compound  space group  system  method  remark  volume per atom [Å3/atom]  measured
GaHfLiPt  F-43m  -  DFT-PBEsol  -  15.1  -
B2Ba2MgO6  R-3m  -  DFT-PBEsol  -  12.3  volume = 12.38 Å³/atom (diffraction)
AlSnTa4  I422  -  DFT-r2SCAN  -  18.2  -
Ba2Li2S5U  C2/m  -  DFT-r2SCAN  -  24.6  -
AgGaNiPd  Pmmm  -  DFT-PBEsol  doubtful: it relaxed to a cell whose proportions differ from the given one's by over 8%  13.8  -
ReB3  R-3m  -3% biaxial strain in the (0001) plane  DFT-PBEsol  -  8.7  -
W3Se4STe  Cm  at 4 GPa  rev-vdW-DF2  -  19.6  -
F6NiRu  P312  -  MACE-MPA-0 (machine-learned potential)  -  12.1  -
ordered Mg0.25Cd0.5Zn0.25Te  Pmm2  -  AM05  -  32.5  -
ordered Cd0.5Hg0.5S0.5Se0.5  Pmm2  -  PET-OMat-S (machine-learned potential)  -  28.4  -
ordered Ge0.75Si0.25  P21/m  biaxially strained by -2% in the (001) plane  Tersoff (force field)  -  21.3  -
IrPt4Ag3  P3m1  +1% biaxial strain in the (0001) plane  DFT-PBEsol  -  15.6  -
CoMoNi2Si5  Imm2  -  DFT-PBEsol  -  13.3  -
ordered BaZr0.75Ti0.25O3  P4/mmm  at a pressure of 4 GPa  rigid-ion Morse (force field)  -  14.0  -
Cu2S2Sr  I4/mmm  -  PET-OMAD-S (machine-learned potential)  -  17.2  -
MgCd2Zn2O5  I-4m2  -  DFT (LDA)  -  12.9  -
BiCu3In2  Amm2  at a pressure of 10 GPa  DFT-r2SCAN  -  17.4  -
CaH2Te2  P-3m1  -  DFT (LDA)  -  24.7  -
TiRuRhAl  F-43m  -1.2% biaxial strain in the (110) plane  DFT-r2SCAN  -  13.6  -
CrKLiO4  I-4  biaxially strained by +1% in the (001) plane  DFT-HSE06  -  17.8  unstrained CrKLiO4 (Pna21): volume = 15.01 Å³/atom (diffraction)
Hf2Sn2Te10Zr  P-3m1  -  r2SCAN+D3(BJ)  -  31.7  -
Rb2SbSeCl5  I4mm  -  PET-MAD-S 1.6 (machine-learned potential)  -  30.2  -
BaLuO8P2  P-3m1  -  GAM  -  16.3  -
C18H12Br4  P-1  at a pressure of 4 GPa  BEEF-vdW  -  11.1  -
Na2ScH5  P4/mmm  -  N12  -  15.5  -
Ti4P5  I4/m  -  DFT-PBEsol  -  16.0  -
GaIr3La2Si4  P-4m2  at a pressure of 6 GPa  DFT-PBEsol  -  17.0  -
trititanium aluminide  Pm-3n  -  DFT-HSE06  -  16.6  Ti3Al (P63/mmc): volume = 16.72 Å³/atom (300 K, diffraction)
L10 CoPt  P4/mmm  biaxially strained by +1.5% in the (001) plane  MEAM (force field)  -  13.6  unstrained CoPt (P4/mmm): volume = 13.34 Å³/atom (diffraction)
ε-niobium mononitride  -  -  PET-OMat-S (machine-learned potential)  -  11.1  NbN (Fm-3m): volume = 10.57 Å³/atom (diffraction)
aluminium monoxide  Imm2  -  DFT-r2SCAN  -  14.5  -
Cu2Si2Zn  C2/m  biaxially strained by +1% in the (001) plane  HSEsol  -  14.6  -